crystal	symmetry	system	method	remark	V/N [A^3/atom]	lab value
InCdCuO$_{3}$	P3m1, trigonal	at 20 GPa	DFT-PBEsol	-	10.8	-
Mn2FeCo	Pmm2	-1% uniaxial strain along [001]	DFT-PBE	doubtful	10.4	-
NiSb$_{3}$	Im$\bar{3}$, cubic	-	PET-OMat-S (machine-learned potential)	-	24.6	-
gamma-InSe	R3m	+1% uniaxial strain along [0001]	PBE+D3(BJ)	-	29.5	-
BiTlOSe	P4/mmm, tetragonal	-	DFT-PBE	-	24.2	-
InNi$_{4}$Mn$_{2}$Sb	R$\bar{3}$m, rhombohedral	-0.5% biaxial strain in the (0001) plane	DFT-PBE	-	13.9	-
Ca3Er2Ni17Ge8	Amm2	-	DFT-PBE	-	14.9	-
ordered SnS$_{1.5}$Se$_{0.5}$	Cm, monoclinic	Cm order with 38% unlike pairs	PBE+D3(BJ)	-	23.4	-
CoPtSi2	P21	-1% biaxial strain in the (001) plane	MACE-MPA-0 (machine-learned potential)	-	12.7	-
AgY$_{6}$Mg	P$\bar{6}$m2, hexagonal	-	DFT (r2SCAN)	-	29.0	-
ordered Sn$_{0.25}$Ge$_{0.75}$	R3m, rhombohedral	+1% uniaxial strain along [0001]	DFT-PBEsol	-	25.9	-
ordered Ga$_{0.5}$Al$_{0.5}$P	R3m, rhombohedral	-	GFN1-xTB (tight binding)	-	21.9	-
Ta$_{2}$Ba$_{4}$O$_{9}$	P6$_{3}$/m, hexagonal	-	DFT-PBEsol	-	17.4	volume = 17.83 Å³/atom (diffraction)
β-Si$_{3}$N$_{4}$	-	-	revPBE	-	10.8	volume = 10.42 Å³/atom (diffraction)
ordered AlAs$_{0.5}$P$_{0.5}$	P3m1, trigonal	-	PET-OMat-S (machine-learned potential)	-	22.2	-
ordered SrZr$_{0.5}$Hf$_{0.5}$O$_{3}$	P4/mmm, tetragonal	-	DFT-PBE	-	14.4	-
Al8As7Sb	Pm	-	DFT-PBEsol	-	23.6	-
CuAu-I Ga$_{0.5}$Al$_{0.5}$As	-	+1.5% uniaxial strain along [100]	GFN1-xTB (tight binding)	-	22.9	-
cuprite-type Ag$_{2}$O	-	-	DFT (r2SCAN)	-	17.9	volume = 17.50 Å³/atom (diffraction)
CsRbPtCl3Br3	R3m	-	DFT (LDA)	-	27.6	-
SiO$_{2}$	Cc, monoclinic	-4.5% uniaxial strain along [100]	PET-OMAD-S (machine-learned potential)	-	15.1	unstrained SiO2 (Cc): volume = 14.74 Å³/atom (diffraction)
ordered Ba$_{0.5}$Sr$_{0.25}$Ca$_{0.25}$TiO$_{3}$	I4/mmm, tetragonal	+2% biaxial strain in the (110) plane	rigid-ion Morse (force field)	-	12.5	-
Al$_{2}$Cu$_{6}$Nb$_{3}$Ti	P$\bar{3}$m1, trigonal	-	DFT-PBEsol	-	14.0	-
IrFe$_{2}$OsTa$_{4}$	R$\bar{3}$m, rhombohedral	-3.6% uniaxial strain along [0001]	PET-OMat-S (machine-learned potential)	-	15.4	-